{"formula": "SiGe", "sg": "R-3m", "xc": "DFT-PBE", "average volume per atom [Å3/atom]": 22}
{"formula": "K2AgTlF6 (potassium silver thallium fluoride)", "sg": "Fm-3m", "xc": "DFT-PBEsol", "average volume per atom [Å3/atom]": 18}
{"formula": "Pb2Zn3S4Se", "sg": "R3m", "xc": "PET-OMAD-S (machine-learned potential)", "average volume per atom [Å3/atom]": 25}
{"formula": "CrMoN2 (chromium molybdenum nitride)", "sg": "P63/mmc", "case": "under biaxial strain of +1.2% in the (0001) plane", "xc": "DFT-PBE", "average volume per atom [Å3/atom]": 9}
{"formula": "ordered Ga0.5Al0.5P", "sg": "Pmn21", "case": "under biaxial strain of -1.5% in the (001) plane", "xc": "PET-OMAD-S+D3(BJ) (machine-learned potential)", "average volume per atom [Å3/atom]": 19}
{"formula": "AgMg2GaSe4 (silver magnesium gallium selenide)", "sg": "Pmn21", "xc": "DFT (LDA)", "average volume per atom [Å3/atom]": 25}
{"formula": "Zn3Ge3P4F4", "sg": "Imm2", "xc": "PET-OMAD-S (machine-learned potential)", "average volume per atom [Å3/atom]": 17}
{"formula": "Co-Zn-Sn compound CoZnSn8", "sg": "C222", "xc": "PET-OMat-S (machine-learned potential)", "average volume per atom [Å3/atom]": 24}
{"formula": "InGa5P3As3", "sg": "Pm", "case": "uniaxial strain ε = +2% along [001]", "xc": "DFT-PBEsol", "average volume per atom [Å3/atom]": 22}
{"formula": "Pb2ZrHfO6 (lead zirconium hafnium oxide)", "sg": "P4/mmm", "xc": "DFT-PBE", "average volume per atom [Å3/atom]": 15}
{"formula": "Ta4Nb4As3P5", "sg": "Pm", "xc": "DFT-PBE", "average volume per atom [Å3/atom]": 17}
{"formula": "wurtzite MgS", "sg": "P63mc", "xc": "DFT-PBE", "average volume per atom [Å3/atom]": 23, "expt.": "MgS (Fm-3m): volume 17.61 Å³/atom (diffraction)"}
{"formula": "IrNi3Si8 (iridium nickel silicide)", "sg": "R-3m", "case": "under biaxial strain of +1.2% in the (0001) plane", "xc": "DFT-PBE", "average volume per atom [Å3/atom]": 14}
{"formula": "Ca2SbVO6", "sg": "I4/m", "xc": "DFT (LDA)", "average volume per atom [Å3/atom]": 12}
{"formula": "La2ZnTi3O10 (lanthanum zinc titanium oxide)", "sg": "I-4m2", "case": "under biaxial strain of -0.8% in the (110) plane", "xc": "PET-OMAD-S (machine-learned potential)", "average volume per atom [Å3/atom]": 12}
{"formula": "CoSe (cobalt selenide)", "sg": "P63/mmc", "xc": "DFT (LDA)", "average volume per atom [Å3/atom]": 14, "expt.": "volume 15.12 Å³/atom (diffraction)"}